NaBiAg2Cl6 [R3], at 6 GPa by G0W0+BSE → E$_B$ of the lowest-lying direct exciton 0.708 eV, lowest bright exciton energy 4.446 eV, real part of the complex refractive index at 589 nm with excitonic effects 2.042
PSF$_3$ (trifluorophosphine sulfide) [Pmn2$_1$], under 4 GPa pressure by HSE06+BSE → E$_B$ of the lowest-lying direct exciton 1.998 eV, lowest bright exciton energy 4.329 eV, real part of the complex refractive index at 589 nm with excitonic effects 1.709
XeF2 [I4/mmm], +0.75% uniaxial strain along [001] by HSE06+BSE → E$_B$ of the lowest-lying direct exciton 3.508 eV, lowest bright exciton energy 2.736 eV
moganite (silicon(IV) oxide), applied [010]–[001] shear of +3% by HSE06+BSE → E$_B$ of the lowest-lying direct exciton 1.102 eV, real part of the complex refractive index at 589 nm with excitonic effects 1.603; vs expt.: unstrained SiO2 (quartz, P3121): refractive index 1.555 (average index); unstrained SiO2 (α-quartz, P3121): exciton binding energy 0.6 eV (single crystal, approximate, absorption edge minus first exciton peak)
calcium dicarbide-III [C2/m] by HSE06+BSE → E$_B$ of the lowest-lying direct exciton 0.833 eV, real part of the complex refractive index at 589 nm with excitonic effects 2.057; vs expt.: CaC2 (phase not stated): refractive index 1.75 (at 589 nm, tetragonal form)
COS (carbonyl sulphide) [R3m], under 6 GPa pressure by HSE06+BSE → E$_B$ of the lowest-lying direct exciton 2.221 eV, lowest bright exciton energy 3.401 eV, real part of the complex refractive index at 589 nm with excitonic effects 2.057; vs expt.: COS (R3m): refractive index 1.574 (film, at 670 nm, 50 K, two-angle laser interferometry)
CaHF (calcium fluoride hydride) [Pmmn] by G0W0+BSE → E$_B$ of the lowest-lying direct exciton 0.885 eV, optical reflectance for 589 nm light 6.947 %, index of refraction at 589 nm 1.716
GeCl$_3$ [R$\bar{3}$] by G0W0+BSE → E$_B$ of the lowest-lying direct exciton 1.611 eV, lowest bright exciton energy 5.547 eV, strong-absorption onset (α = 10 μm⁻¹) 5.383 eV, optical reflectance for 589 nm light 6.195 %, index of refraction at 589 nm 1.663
Cs$_3$ScF$_6$ (tricesium hexafluoroscandate) [Fm$\bar{3}$m] by HSE06+BSE → E$_B$ of the lowest-lying direct exciton 2.319 eV, lowest bright exciton energy 6.213 eV, real part of the complex refractive index at 589 nm with excitonic effects 1.557
Li$_3$MoO$_3$Br$_3$ [R3] by HSE06+BSE → E$_B$ of the lowest-lying direct exciton 0.962 eV, lowest bright exciton energy 2.283 eV
Ba2HFBr2 [P-4m2] by HSE06+BSE → E$_B$ of the lowest-lying direct exciton 0.562 eV, lowest bright exciton energy 4.338 eV, real part of the complex refractive index at 589 nm with excitonic effects 1.990
CsScCdCl$_6$ [P312] by HSE06+BSE → E$_B$ of the lowest-lying direct exciton 1.540 eV, lowest bright exciton energy 3.951 eV, real part of the complex refractive index at 589 nm with excitonic effects 1.835
HgInN3O6 [R3] by HSE06+BSE → E$_B$ of the lowest-lying direct exciton 1.363 eV
cubic double perovskite strontium aluminum tantalate by HSE06+BSE → E$_B$ of the lowest-lying direct exciton 0.749 eV, optical reflectance for 589 nm light 13.86 %, index of refraction at 589 nm 2.186
2H-YCuO$_2$, (10$\bar{1}$0)-plane biaxial strain: -1.2% by G0W0+BSE → E$_B$ of the lowest-lying direct exciton 0.956 eV, lowest bright exciton energy 3.610 eV, real part of the complex refractive index at 589 nm with excitonic effects 2.316
PO$_2$ [Im$\bar{3}$] by HSE06+BSE → E$_B$ of the lowest-lying direct exciton 2.228 eV, lowest bright exciton energy 2.778 eV, strong-absorption onset (α = 10 μm⁻¹) 3.875 eV, optical reflectance for 589 nm light 10.51 %, index of refraction at 589 nm 1.959
C7H3ClN2O2 [P-1] by G0W0+BSE → E$_B$ of the lowest-lying direct exciton 3.241 eV, lowest bright exciton energy 4.504 eV, real part of the complex refractive index at 589 nm with excitonic effects 1.725
Ba4Si2N4Br2ICl [P1] by HSE06+BSE → E$_B$ of the lowest-lying direct exciton 1.282 eV
Ca6W2N6O [R-3] by HSE06+BSE → E$_B$ of the lowest-lying direct exciton 0.444 eV, lowest bright exciton energy 2.095 eV
SeO$_2$ (selenious anhydride) [Pmc2$_1$], under 4 GPa pressure by HSE06+BSE → E$_B$ of the lowest-lying direct exciton 0.923 eV, lowest bright exciton energy 4.604 eV, real part of the complex refractive index at 589 nm with excitonic effects 2.219; vs expt.: SeO2 (P42/mbc) at ambient pressure: refractive index 1.76 (at 589 nm)
CFN [Pmmn], under 1.5 GPa pressure by HSE06+BSE → E$_B$ of the lowest-lying direct exciton 2.998 eV, lowest bright exciton energy 4.490 eV, real part of the complex refractive index at 589 nm with excitonic effects 1.554
Y$_2$SeO$_6$ [I$\bar{4}$2m], (110)-plane biaxial strain: -2% by HSE06+BSE → E$_B$ of the lowest-lying direct exciton 1.230 eV, real part of the complex refractive index at 589 nm with excitonic effects 1.976
GaNCl [C2/m] by HSE06+BSE → E$_B$ of the lowest-lying direct exciton 0.635 eV, lowest bright exciton energy 3.214 eV, real part of the complex refractive index at 589 nm with excitonic effects 2.268
BaSr$_2$AlO$_4$F [I4/mcm], (110)-plane biaxial strain: -1.6% by HSE06+BSE → E$_B$ of the lowest-lying direct exciton 0.726 eV, real part of the complex refractive index at 589 nm with excitonic effects 1.911
RbLi2BrCl2 [Immm], uniaxially strained by -0.8% along [010] by HSE06+BSE → E$_B$ of the lowest-lying direct exciton 0.880 eV, lowest bright exciton energy 5.264 eV, real part of the complex refractive index at 589 nm with excitonic effects 1.829
SrSnP$_2$O$_8$ [C2/m] by HSE06+BSE → E$_B$ of the lowest-lying direct exciton 1.273 eV, real part of the complex refractive index at 589 nm with excitonic effects 1.715
SrLi$_6$F$_8$ [R$\bar{3}$] by HSE06+BSE → E$_B$ of the lowest-lying direct exciton 1.852 eV, lowest bright exciton energy 7.982 eV, real part of the complex refractive index at 589 nm with excitonic effects 1.465
POI$_3$ [Pmn2$_1$] by HSE06+BSE → E$_B$ of the lowest-lying direct exciton 1.686 eV, lowest bright exciton energy 2.363 eV
fcc argon [Fm$\bar{3}$m] by HSE06+BSE (remark: doubtful: the result may owe much to the strain of another method's geometry) → E$_B$ of the lowest-lying direct exciton 2.458 eV, lowest bright exciton energy 7.740 eV, real part of the complex refractive index at 589 nm with excitonic effects 1.397; vs expt.: exciton binding energy 2.1 eV (solid, Frenkel exciton, gap minus lowest exciton energy), refractive index 1.29 (solid, at 488 nm, 60 K)
CdGeMg$_2$O$_4$ [Pmm2], lattice parameters set to CdSnMg$_2$O$_4$ values by HSE06+BSE → E$_B$ of the lowest-lying direct exciton 0.510 eV, lowest bright exciton energy 1.636 eV, strong-absorption onset (α = 10 μm⁻¹) 1.545 eV
La2PbSnO6 [R3] by HSE06+BSE (remark: doubtful) → E$_B$ of the lowest-lying direct exciton 0.489 eV, lowest bright exciton energy 3.453 eV, strong-absorption onset (α = 10 μm⁻¹) 3.368 eV, optical reflectance for 589 nm light 15.01 %, index of refraction at 589 nm 2.265
AgScF$_4$ [P4/mmm] by HSE06+BSE → E$_B$ of the lowest-lying direct exciton 1.712 eV, optical reflectance for 589 nm light 6.385 %, index of refraction at 589 nm 1.676